DFT results

When AgThNTe [P4/nmm, tetragonal] is calculated with AFQMC on the volume (with the RPA's size correction), the equilibrium volume V<sub>0</sub> from auxiliary-field QMC is 21.85 Å³ per atom, the auxiliary-field quantum Monte Carlo correction to the volume is -1.5 % and the bulk modulus K calculated with AFQMC is 79 GPa. We ran AFQMC on the volume (with the RPA's size correction) on beryllium silicate (Be<sub>2</sub>SiO<sub>4</sub>) [I-42d, tetragonal] and found that its equilibrium volume V<sub>0</sub> from auxiliary-field QMC is 8.16 Å³ per atom, its auxiliary-field quantum Monte Carlo correction to the volume is 0.7 % and its bulk modulus K calculated with AFQMC is 201 GPa. In experiments on Be2SiO4 (R-3), the volume is 8.85 Å³/atom (diffraction) and the bulk modulus is 201 GPa (high-pressure X-ray diffraction). When rhombohedral BaTh2O2N2 [R-3m, #166] is calculated with AFQMC on the volume (with the RPA's size correction), the equilibrium volume V<sub>0</sub> from auxiliary-field QMC is 17.72 Å³ per atom, the auxiliary-field quantum Monte Carlo correction to the volume is -0.3 % and the bulk modulus K calculated with AFQMC is 135 GPa. We ran AFQMC on the volume (with the RPA's size correction) on potassium hexafluoroniobate (KNbF<sub>6</sub>) [Fm-3m, cubic] and found that its equilibrium volume V<sub>0</sub> from auxiliary-field QMC is 22.86 Å³ per atom and its auxiliary-field quantum Monte Carlo correction to the volume is -2.9 %. In the lab, KNbF6 (P-4c2) shows a volume of 16.85 Å³/atom (diffraction).